Calculated properties

At the r²SCAN+U+rVV10 level, monoclinic Cu2O in P21/m shows a net magnetization of 0.0 μ_B/atom.
According to r²SCAN+rVV10, rhombohedral Ba3Sc4O9 in R-3 has a net magnetization of 0.0 μ_B/atom.
At the r²SCAN level, the (010) surface of Ba31CaTi7SiN32 in P1 (remark: may be polar) shows an E_surf of 0.7 J m-2.
According to r²SCAN+rVV10, half-Heusler MgNiSb has a volume per atom of 18 Å3/atom.
At the r²SCAN+rVV10 level, Li2BeB4C4 in P21/m shows a volume per atom of 8 Å3/atom.
At the r²SCAN level, orthorhombic Mn2GaB2 in Cmmm shows a maximum magnetic moment on an individual atom of 2.84 Bohr magnetons, a Js of 0.00 T, an unsigned degree of spin polarisation at EF of 0.00 % and a FM stabilisation energy against the most favourable competing order of -122 meV per magnetic atom.
At the r²SCAN+U+rVV10 level, WMoO6 in P21 shows a ΔEf of -2.0 eV per atom.
At the r²SCAN level, BiSbSiO6 in P312 shows a theoretical bandgap energy of 3.4 eV.
According to r²SCAN, orthorhombic Ta18W12TlIn5 in Pmmn has a mass density of 15.40 g cm⁻³, a decomposition energy ΔEd (compound minus competing phases) of 18 meV atom⁻¹, a crystal binding energy relative to isolated atoms of 7.08 eV per atom and a D(EF) of 0.77 per eV per atom.
At the r²SCAN level, W2Ni3Si Laves phase(0001) (slab: large) shows a DFT-r2SCAN adsorption energy of atomic hydrogen of -0.72 eV, a DFT-r2SCAN adsorption energy of atomic nitrogen of -1.09 eV and a r2SCAN adsorption energy of H relative to that of N of 0.37 eV.
According to r²SCAN+U, at 300 K with vibrations, Ruddlesden-Popper Sr3Fe2O6 in I4/mmm has a vibrationally corrected r²SCAN+U equilibrium volume at 300 K of 14.03 Å3/atom.
According to r²SCAN, NiMo6Te8 in P-1 has a ΔEf of -0.2 eV per atom.
At the HSE06, as a correction to r²SCAN+rVV10 level, orthorhombic Pb2SnO4(001) in Pbam (atoms: as cut, against: water) shows an IP (HSE06) of 5.73 eV and an electron affinity χ calculated with HSE06 of 2.59 eV.
At the r²SCAN level, Fe17Pt2 in I4/mmm (element: Pt) shows a surface energy γ of the lowest-energy face in its most stable termination of 1.66 J m-2, a work function of the most stable termination of the lowest-energy surface of 4.91 eV and a Pt fraction of the lowest-energy surface in top view of 90 %.
At the r²SCAN level, hexagonal SrGd3YSi3O13 in P63 (remark: the magnetic order is undecided) shows a maximum magnetic moment on an individual atom of 6.84 Bohr magnetons, a Js of 0.00 T and a FM stabilisation energy against the most favourable competing order of -1 meV per magnetic atom.
According to r²SCAN, monoclinic KWO3F in P21/m has a net magnetization of 0.0 μ_B/atom.
According to r²SCAN, hexagonal TaMoS3 in P6322 has a volume per atom of 17 Å3/atom.
According to r²SCAN, orthorhombic NbCuSi in Pnma has a ΔEf of -0.5 eV per atom.
At the G0W0 from r²SCAN level, orthorhombic CsNdMgTe3 in Cmcm (remark: 4f levels left out) shows a theoretical QP gap at the G0W0 level of 2.98 eV.
At the r²SCAN level, rhombohedral Ca3GeO(11-20) in R-3m shows an ionization potential (IP) of 2.0 eV.
According to r²SCAN+rVV10, Zn15SiSe6S10 in R3m has a ΔEf of -0.8 eV per atom.
At the r²SCAN+rVV10 level, orthorhombic Cu2MgSiSe3S in Pmn21 shows a shear modulus μ of 26 GPa and a Young's modulus (Y) of 70 GPa.
According to r²SCAN, monoclinic ordered W0.3125Mo0.6875 in Pm has a volume per atom of 16 Å3/atom.
According to r²SCAN+rVV10, hexagonal CsTi24B24O8N8 in P-6m2 has a volume per atom of 10 Å3/atom.
At the PBEsol level, trigonal NaSc27Sb6N24 in P31m shows a volume per atom of 14 Å3/atom.
According to r²SCAN+rVV10, monoclinic Bi3Sb2Te2 in C2/m has a volume per atom of 35 Å3/atom.
According to r²SCAN, the (11-1) surface of Na3Sr2CaIn3O9 in C2 has an E_surf of 0.8 J m-2.
At the RPBE level, the (001) surface of ZrCo2GaAl4 in I4/mmm (slab: large) shows a N adsorption energy (RPBE) of -1.24 eV.
According to r²SCAN, tetragonal Co2NbAl in I4/mmm has a maximum magnetic moment on an individual atom of 1.24 Bohr magnetons, a Js of 0.44 T, an unsigned degree of spin polarisation at EF of 100 % and a FM stabilisation energy against the most favourable competing order of 73 meV per magnetic atom. Experiment gives Co2NbAl (L2_1, Fm-3m) a saturation moment per atom of 0.338 μB. Experiment gives Co2NbAl (Fm-3m) an ordered moment of 0.67 μB (for Co).
According to r²SCAN, monoclinic SnSi2O5 in P21/c has a mass density of 3.27 g cm⁻³, a decomposition energy ΔEd (compound minus competing phases) of 38 meV atom⁻¹ and a crystal binding energy relative to isolated atoms of 5.93 eV per atom.
At the HSE06 level, orthorhombic Tl3InZr2O10 in Pmc21 shows a theoretical bandgap energy of 1.7 eV.
At the r²SCAN level, Ba2OsO6 in Fm-3m shows a volume per atom of 15 Å3/atom.